First-principles data

[GGA-PBEsol] CoPt2W (Cmcm, #63): a = 5.336 Å, unit-cell parameter b = 9.469 Å, c-axis length = 4.385 Å, density = 18.97 g/cm³, mean nearest-neighbour (NN) spacing = 2.630 Å, shortest bond length from W to its first coordination sphere = 2.629 Å
[r²SCAN] Ga6PtCa (P4/mmm, #123): a = 4.295 Å, c-axis length = 8.162 Å, density = 7.207 g/cm³, mean nearest-neighbour (NN) spacing = 2.620 Å, shortest bond length from Ca to its first coordination sphere = 3.270 Å, maximum distance from Ca to its first-shell neighbors = 3.428 Å
[r²SCAN] ordered Mg0.2Cd0.4Hg0.4S (R3m, #160), at 8 gigapascals: a = 4.005 Å, c-axis length = 48.85 Å, density = 5.952 g/cm³, mean nearest-neighbour (NN) spacing = 2.435 Å, shortest bond length from Mg to its first coordination sphere = 2.358 Å, maximum distance from Mg to its first-shell neighbors = 2.388 Å
[HSE] TlBiF6 (Fm-3m, #225): a = 8.832 Å, density = 5.084 g/cm³, mean nearest-neighbour (NN) spacing = 2.176 Å, shortest bond length from F to its first coordination sphere = 2.165 Å, maximum distance from F to its first-shell neighbors = 2.251 Å
[HSE] ordered AgAl0.5Ga0.5O2 (R-3m, #166): a = 2.942 Å, c-axis length = 36.92 Å, density = 6.776 g/cm³, mean nearest-neighbour (NN) spacing = 1.994 Å
[r²SCAN] ordered In0.5Ga0.5Sb0.5As0.5 (Cm, #8), at 1.5 gigapascals: a = 14.26 Å, unit-cell parameter b = 4.290 Å, c-axis length = 7.436 Å, density = 5.654 g/cm³, mean nearest-neighbour (NN) spacing = 2.552 Å, shortest bond length from Ga to its first coordination sphere = 2.452 Å
[GGA-PBEsol] Ni3AgCu4In4 (P3m1): a = 4.290 Å, c-axis length = 11.02 Å, density = 9.431 g/cm³, mean nearest-neighbour (NN) spacing = 2.586 Å
[HSE] InAg2AsTe4 (I-4, #82): a = 6.527 Å, c-axis length = 12.79 Å, density = 5.583 g/cm³, mean nearest-neighbour (NN) spacing = 2.802 Å
[HSE] CdCu2SiSe2Te2 (C2, #5), under uniaxial strain of -2% in the [001] direction: a = 12.82 Å, unit-cell parameter b = 6.006 Å, c-axis length = 5.826 Å, density = 5.601 g/cm³, mean nearest-neighbour (NN) spacing = 2.442 Å, shortest bond length from Te to its first coordination sphere = 2.522 Å
[GGA-PBEsol] Pt5La2Si2 (P4/mmm, #123): a = 4.285 Å, c-axis length = 8.890 Å, density = 13.32 g/cm³, mean nearest-neighbour (NN) spacing = 2.630 Å
[r²SCAN] SnAlRu3Y (P63/mmc, #194), +2.4% equibiaxial strain in (0001): a = 5.716 Å, c-axis length = 7.939 Å, density = 7.950 g/cm³, mean nearest-neighbour (NN) spacing = 2.701 Å, shortest bond length from Y to its first coordination sphere = 3.300 Å, maximum distance from Y to its first-shell neighbors = 3.480 Å
[r²SCAN] CeLi2N2 (P-3m1, #164): a = 3.570 Å, c-axis length = 5.431 Å, density = 5.042 g/cm³, mean nearest-neighbour (NN) spacing = 2.116 Å [experiment: a = 3.557, c = 5.496 Å]
[r²SCAN] Au2Pd (C2/m, #12), under uniaxial strain of -1.2% in the [010] direction: a = 8.998 Å, unit-cell parameter b = 4.023 Å, c-axis length = 5.777 Å, density = 16.65 g/cm³, mean nearest-neighbour (NN) spacing = 2.835 Å, shortest bond length from Pd to its first coordination sphere = 2.826 Å
[HSE] Pb3STe2 (Immm, #71), +1.5% equibiaxial strain in (010): a = 4.524 Å, unit-cell parameter b = 6.360 Å, c-axis length = 13.65 Å, density = 7.686 g/cm³, mean nearest-neighbour (NN) spacing = 3.119 Å, shortest bond length from Pb to its first coordination sphere = 3.048 Å
[GGA-PBEsol] Ga4Co6FeMn (I4/mmm, #139): a = 4.029 Å, c-axis length = 16.79 Å, density = 9.060 g/cm³, mean nearest-neighbour (NN) spacing = 2.445 Å
[r²SCAN] Ag4Pt7 (C2/m, #12): a = 18.65 Å, unit-cell parameter b = 2.774 Å, c-axis length = 7.000 Å, density = 17.07 g/cm³, mean nearest-neighbour (NN) spacing = 2.752 Å, β (conventional cell) = 105.0 deg
[r²SCAN] ordered Mg2Sc3Hf0.5Zr0.5 (I4/mmm, #139), -1% equibiaxial strain in (001): a = 4.566 Å, c-axis length = 26.95 Å, density = 3.763 g/cm³, mean nearest-neighbour (NN) spacing = 3.178 Å, shortest bond length from Mg to its first coordination sphere = 3.188 Å, maximum distance from Mg to its first-shell neighbors = 3.253 Å
[r²SCAN+D3(BJ)] Fe2Ca3O5Br2 (I4/mmm, #139): a = 3.856 Å, c-axis length = 25.05 Å, density = 4.205 g/cm³, mean nearest-neighbour (NN) spacing = 2.253 Å, shortest bond length from O to its first coordination sphere = 1.901 Å, maximum distance from O to its first-shell neighbors = 1.941 Å
[r²SCAN+rVV10] SnSb2Te4 (R-3m, #166): a = 4.340 Å, c-axis length = 42.08 Å, density = 6.335 g/cm³, mean nearest-neighbour (NN) spacing = 3.062 Å, shortest bond length from Sn to its first coordination sphere = 3.136 Å, maximum distance from Sn to its first-shell neighbors = 3.136 Å [experiment: a = 4.298, c = 41.43 Å (powder, synchrotron X-ray diffraction), density 6.493 g/cm³ (trigonal, calculated from lattice parameters)]
[r²SCAN] ordered Pd4Ga3Sn0.5Ge0.5 (R3, #146), +1% equibiaxial strain in (0001): a = 7.082 Å, c-axis length = 17.14 Å, density = 9.780 g/cm³, mean nearest-neighbour (NN) spacing = 2.567 Å, shortest bond length from Pd to its first coordination sphere = 2.540 Å, perpendicular strain ε⊥ along the (0001) normal = -0.908 %
[r²SCAN] ordered YP0.8Sb0.2 (R-3m, #166): a = 4.060 Å, c-axis length = 50.73 Å, density = 4.749 g/cm³, mean nearest-neighbour (NN) spacing = 2.855 Å, shortest bond length from Y to its first coordination sphere = 2.816 Å, maximum distance from Y to its first-shell neighbors = 3.079 Å
[r²SCAN] Ag4Pd2Ti (C2/m, #12), at 5 gigapascals: a = 9.371 Å, unit-cell parameter b = 3.729 Å, c-axis length = 6.354 Å, density = 10.42 g/cm³, mean nearest-neighbour (NN) spacing = 2.696 Å, shortest bond length from Ti to its first coordination sphere = 2.646 Å
[r²SCAN] SnCd2MgO4 (Imm2, #44), at 15 gigapascals: a = 5.523 Å, unit-cell parameter b = 5.652 Å, c-axis length = 6.398 Å, density = 7.181 g/cm³, mean nearest-neighbour (NN) spacing = 2.066 Å, shortest bond length from Mg to its first coordination sphere = 1.983 Å
[r²SCAN] Cu2Pt3Rh2 (R3m, #160), at 8 gigapascals: a = 2.694 Å, c-axis length = 45.25 Å, density = 16.08 g/cm³, mean nearest-neighbour (NN) spacing = 2.595 Å, shortest bond length from Rh to its first coordination sphere = 2.570 Å, maximum distance from Rh to its first-shell neighbors = 2.721 Å